Simulation summary

Experiment gives CuAgO2 (C2/m) a = 6.062, b = 2.802, c = 5.859 Å (powder X-ray diffraction, on the paper's own axes).
Q: What does PBE give for CuAgO2 in C2/m (-1% biaxial strain in the (001) plane)?
A: The unit cell dimension b is 2.793 Å, the unit cell dimension c is 5.995 Å, the mass density is 6.526 g/cm3, the mean NN distance is 1.934 Å, the shortest O–neighbor distance in the first coordination shell is 1.868 Å and the maximum first-shell O–neighbour separation r_max is 1.868 Å.

Task: estimate the r2SCAN+rVV10 result for gold dioxide (AuO2) in Fmmm (started as Fmmm (form 1)) (remark: doubtful: two programs disagree under rev-vdW-DF2).
Answer: unit cell dimension b 6.518 Å and unit cell dimension c 9.495 Å

Task: estimate the PBEsol result for CrKAs2O7 in C2 (-1.5% biaxial strain in the (001) plane).
Answer: unit cell dimension b 8.255 Å

Task: estimate the PBEsol result for AgInO in Cmme (at 9 GPa).
Answer: unit cell dimension b 8.589 Å, unit cell dimension c 3.154 Å and mass density 8.367 g/cm3

Q: What does PBEsol give for Al7Ga in Cmmm (-3% uniaxial strain along [010])?
A: The unit cell dimension b is 11.03 Å and the mass density is 3.322 g/cm3.

In the lab, Sn4Pt (Ccce) shows a = 6.426, b = 11.381, c = 6.397 Å (diffraction, on the paper's own axes).
Q: What does r²SCAN give for Sn4Pt in Ccce?
A: The unit cell dimension b is 11.46 Å, the mass density is 9.305 g/cm3, the mean NN distance is 2.801 Å, the shortest Sn–neighbor distance in the first coordination shell is 2.801 Å and the maximum first-shell Sn–neighbour separation r_max is 2.814 Å.

Experiment gives Cd2SnO4 (Pbam) a = 5.546, b = 9.888, c = 3.193 Å (diffraction, on the paper's own axes).
Task: estimate the PBE result for Sr2PbO4-type cadmium stannate (remark: doubtful).
Answer: unit cell dimension b 10.13 Å

Task: estimate the PBE result for a two-dimensional crystal of Ge2SSe (remark: doubtful).
Answer: unit cell dimension b 4.345 Å

Q: What does r2SCAN+rVV10 give for Ge2SeTe in Pmn2_1 (remark: doubtful: two programs disagree under rev-vdW-DF2)?
A: The unit cell dimension b is 11.38 Å and the unit cell dimension c is 4.624 Å.

Q: What does PBEsol give for CuSbF4 in Cmmm (at 3 GPa) (remark: doubtful)?
A: The unit cell dimension b is 6.833 Å, the unit cell dimension c is 3.624 Å, the mean NN distance is 2.086 Å, the shortest Cu–neighbor distance in the first coordination shell is 2.042 Å and the maximum first-shell Cu–neighbour separation r_max is 2.227 Å.

Task: estimate the PBE result for SnSiO4 in Cc (remark: doubtful).
Answer: unit cell dimension b 9.990 Å and unit cell dimension c 9.766 Å

Q: What does PBE give for TiHfPb2O6 in Amm2 (remark: doubtful)?
A: The unit cell dimension b is 8.043 Å and the average distance from the Hf site to its 5 nearest neighbors is 2.053 Å.

Task: estimate the PBE result for Fe4NaKAs4 in Cmmm (spins ferromagnetic) (remark: doubtful).
Answer: unit cell dimension b 13.66 Å

Task: estimate the r2SCAN+rVV10 result for PdP6H12O4 in C2/m (remark: doubtful: two programs disagree under rev-vdW-DF2).
Answer: unit cell dimension b 7.810 Å

Task: estimate the rVV10 result for gallium nitride (GaN) in Fmm2 (at 1.5 GPa) (remark: doubtful).
Answer: unit cell dimension b 6.040 Å

Q: What does PBE give for a two-dimensional crystal of AuHO2?
A: The unit cell dimension b is 4.569 Å and the geometric thickness (center to center of the outermost atoms) is 1.117 Å.

Q: What does PBEsol give for FePI in Pmn2_1 (-1% uniaxial strain along [010]) (remark: doubtful)?
A: The unit cell dimension b is 5.054 Å, the shortest I–neighbor distance in the first coordination shell is 2.564 Å and the maximum first-shell I–neighbour separation r_max is 2.830 Å.

Task: estimate the PBE result for a sheet of MoS3 (+1.5% uniaxial strain along a shortest lattice vector) (remark: doubtful: the cell may not be fully relaxed).
Answer: unit cell dimension b 6.799 Å, geometric thickness (center to center of the outermost atoms) 6.954 Å and in-plane lateral strain 1.878 %

Q: What does PBE give for NiFeO2 in C2/m (+2% biaxial strain in the (100) plane) (remark: doubtful)?
A: The unit cell dimension b is 2.963 Å, the unit cell dimension c is 5.259 Å, the mean NN distance is 2.104 Å and the shortest O–neighbor distance in the first coordination shell is 2.098 Å.

Experiment gives Mo2GaLiO8 (P-1) a = 6.723, b = 7.098, c = 7.258 Å (single crystal, 293 K, single-crystal diffraction, on the paper's own axes).
Q: What does r²SCAN give for Mo2GaLiO8 in P-1 (-1.2% biaxial strain in the (010) plane) (remark: doubtful: two programs disagree under PBEsol)?
A: The unit cell dimension b is 7.151 Å, the unit cell dimension c is 7.195 Å and the strain component in the direction normal to (010) is 1.071 %.

Q: What does PBE give for ZnHg2Te3 in C2 (-1% biaxial strain in the (001) plane) (remark: doubtful)?
A: The unit cell dimension b is 4.867 Å.

Task: estimate the PBE result for a two-dimensional crystal of germanium monosulfide (GeS) (remark: doubtful).
Answer: unit cell dimension b 4.496 Å

Q: What does PBEsol give for CuLiB2C2 in Imm2 (+1.6% uniaxial strain along [001]) (remark: doubtful)?
A: The unit cell dimension b is 14.71 Å.

Q: What does r²SCAN give for AgPSe2 in C2/m (remark: doubtful)?
A: The unit cell dimension b is 8.135 Å.